AlNiMn (space group P63/mmc), under uniaxial strain of -1% in the [1-100] direction by PET-OMat-S (machine-learned potential) -> mean atomic volume 12.5 Å³ per atom
AlGaP2 (space group P-4m2), -2.25% uniaxial strain along [110] by PBEsol -> mean atomic volume 20.1 Å³ per atom
BiLiO3 (space group R-3c) by HSE06+D3(BJ) -> computed band gap 1.71 eV; vs lab value: BiLiO3 (Pccn): band gap 1.63 eV
YLa3O6 (space group P3m1), under uniaxial strain of -2% in the [1-100] direction by PBE (remark: doubtful) -> electron effective mass m* 1.59 m_0
GaBP2 (space group P3m1), (0001) in-plane biaxial strain of +1% by PW91 -> mean atomic volume 16.6 Å³ per atom
Nb2O5 (space group Pbam), (001) in-plane biaxial strain of -1.5% by PBE -> a-axis length 5.653 Å, b lattice parameter 11.96 Å, c lattice constant 3.573 Å, theoretical density 3.655 g/cm3, average nearest-neighbor distance 1.854 Å, distance from niobium to the closest atom in its first coordination shell 1.798 Å; vs lab value: unstrained Nb2O5 (phase not stated): density 4.55 g/cm³
TaCu3Se2S2 (space group Cmm2) by PBEsol -> computed band gap 1.67 eV
La11Fe4In9 (space group Cmmm) by PBE -> magnetic moment 0.24 Bohr magnetons per atom
GdPd (space group Cmcm) by PBEsol -> mean atomic volume 22.1 Å³ per atom; vs lab value: volume 22.41 Å³/atom (diffraction)
TiIn (space group Pm-3m) by AM05 -> computed band gap 0.00 eV
SnTiSe3Te (space group P3m1) by PBE+D3(BJ) -> enthalpy of formation -0.62 eV atom⁻¹
cubic perovskite NiKF3 (space group Pm-3m) by PBE (remark: not the ground state) -> a-axis length 4.070 Å, theoretical density 3.813 g/cm3, average nearest-neighbor distance 2.203 Å, distance from nickel to the closest atom in its first coordination shell 2.035 Å, longest Ni bond length in the first coordination shell 2.035 Å; vs lab value: a = 4.002 Å (perovskite, 78 K, cubic or pseudocubic cell), density 3.99 g/cm³ (perovskite)
VNbSe5 (space group Cm) by WC -> magnetic moment 0.11 Bohr magnetons per atom
SnTiCd2O6 (space group R3), (0001) in-plane biaxial strain of +1% by r2SCAN -> mean atomic volume 12.7 Å³ per atom
YC6 (space group Pm-3m), keeping the YB6 lattice by rSCAN -> mean density of states in a window of roughly ±0.2 eV centred on EF 0.302 states/eV per atom
RhNb (space group Pmma), shear strain of +4.5% between the [010] and [100] directions by r2SCAN -> average nearest-neighbor distance 2.689 Å, distance from niobium to the closest atom in its first coordination shell 2.689 Å, longest Nb bond length in the first coordination shell 3.011 Å
Hf2SrBaO6 (space group P4/mmm), under uniaxial strain of +1.6% in the [100] direction by AM05 -> computed band gap 3.48 eV
PbSiGe2 (space group P3m1), uniaxial ε_[1-100] = -2.4%, ε⊥ = 0 by MACE-MPA-0 (machine-learned potential) -> energy difference ΔE with respect to the unstrained lattice 4.099 meV per atom, axial stress under uniaxial loading (tensile positive) -2.114 GPa
Li3Bi (space group P63/mmc), +1.6% uniaxial strain along [11-20] by vdW-DF-C09 -> min. optical phonon freq. at Γ (imag. as negative) 35.31 cm-1
w-BN (space group P63mc) by GW (G0W0 from PBE) -> computed band gap 6.90 eV; vs lab value: BN (hexagonal, P63/mmc): band gap 6.0 eV
Pb4SSe3 (space group P4/mmm) by r2SCAN (remark: without LO-TO splitting) -> highest-frequency Γ mode without LO–TO splitting 175 cm-1
LiCu4BiO4 (space group C2) by PBEsol (remark: doubtful) -> mean high-frequency relative permittivity 8.746
CrMo2NbN4 (space group P2/m), +3% (100) biaxial strain, out-of-plane dimension fixed by PBE (remark: doubtful) -> mean density of states in a window of roughly ±0.2 eV centred on EF 0.586 states/eV per atom, energy difference ΔE with respect to the unstrained lattice 46.31 meV per atom, half-trace of the in-plane stress tensor (compression negative) 22.59 GPa
face-centered cubic Ir by SevenNet-0 (machine-learned potential) -> mean atomic volume 14.6 Å³ per atom; vs lab value: volume 14.15 Å³/atom (diffraction)
InC (space group P63/mmc) by LDA -> mean density of states in a window of roughly ±0.2 eV centred on EF 0.469 states/eV per atom, average electron speed at the Fermi level 6.461 10⁵ m/s
SnSSe (space group P3m1), +1.6% biaxial strain in the (0001) plane, other dimensions held by PBEsol+D3 -> electron effective mass m* 0.30 m_0
KScFe2O4 (space group P4/mmm) by PET-OMat-S (machine-learned potential) -> Hill shear modulus 31.63 GPa, Young's modulus (Voigt–Reuss–Hill average) 82.80 GPa, elastic constant C11 237.0 GPa, elastic constant C12 114.0 GPa, elastic constant C13 15.26 GPa, elastic constant C33 63.98 GPa
NbSbO5 (space group Cc) by PBE -> a-axis length 13.10 Å, b lattice parameter 4.890 Å, c lattice constant 5.515 Å, theoretical density 5.687 g/cm3, average nearest-neighbor distance 1.926 Å, conventional unit cell angle β 103.0 °
PbMgSe2 (space group R-3m), at 1 GPa by optB88-vdW -> mean atomic volume 25.3 Å³ per atom
ZrS2 (space group P21/c) by r2SCAN -> computed band gap 0.89 eV; vs lab value: ZrS2 (C6, P-3m1): band gap 1.68 eV (indirect)
Ti2AlCuO6 (space group R3), under uniaxial strain of -1% in the [1-100] direction by PBE -> min. optical phonon freq. at Γ (imag. as negative) 73.10 cm-1
Ti3WO8 (space group Cm) by r2SCAN -> mean density of states in a window of roughly ±0.4 eV centred on EF 0.215 states/eV per atom